| Compound | Symmetry | Theory | Remark | Computed E_gap [eV] | measured |
|---|---|---|---|---|---|
| rhombohedral Tc2Rh3 | R-3m | r2SCAN | - | 0.00 | - |
| orthorhombic LiSi2N3 | Cmc21 | DD-r2SCANH | - | 7.63 | band gap 6.4 eV (powder) |
| rhombohedral RbAuF2 | R-3m | HSE06 | - | 4.55 | - |
| orthorhombic ordered RbTa0.5Nb0.5O3 | Ima2 | HSE06 | - | 4.71 | - |
| monoclinic LiMg3GaO5 | Cm | HSE06 | - | 5.86 | - |
| rhombohedral Nb4PN2Cl2 | R3m | PBE | - | 0.00 | - |
| trigonal Ge2Te3I4 | P-3m1 | r2SCAN+D4 | - | 0.67 | - |
| monoclinic Pr4Sc3Rh5O18 | P21 | HSE06 | 4f levels left out | 2.54 | - |
| InAlSiS4 | I222 | HSE06 | - | 3.53 | - |
| orthorhombic KNbSiO5 | Imm2 | HSE06 | - | 4.07 | - |
| hexagonal NaPtP | P-6m2 | r2SCAN | - | 0.00 | - |
| tetragonal KTeS | I-42d | HSE06 | - | 1.60 | - |
| monoclinic AgPb2InS4 | C2/m | DD-r2SCANH with spin-orbit coupling | - | 1.24 | - |
| monoclinic IrBiAs | P21/c | HSE06 | - | 0.38 | - |
| ilmenite-type ZnTiO3 | - | r2SCANh | - | 4.46 | band gap 3.06 eV |
| La6UO12 | R-3 | r2SCAN | - | 2.22 | - |
| SrPb2F6 | I4/mmm | HSE06 | - | 5.64 | - |
| tetragonal Li7O2BrCl2 | I4/mmm | HSE06 | - | 6.28 | - |
| cubic GeO2 | Pa-3 | r2SCAN | - | 1.93 | GeO2 (amorphous): optical gap 5.63 eV |
| orthorhombic KIO2F2 | Pca21 | HSE06 | - | 4.69 | - |
| La3ScSb3Te2 | P63/mcm | r2SCAN+rVV10 | - | 0.00 | - |
| wurtz-stannite Cu2MgSiSe4 | - | HSE06 | - | 2.11 | - |
| rhombohedral Sr2BiInO6 | R-3 | HSE06 | - | 1.93 | - |
| hexagonal Rh2BH | P63/mmc | r2SCAN | - | 0.00 | - |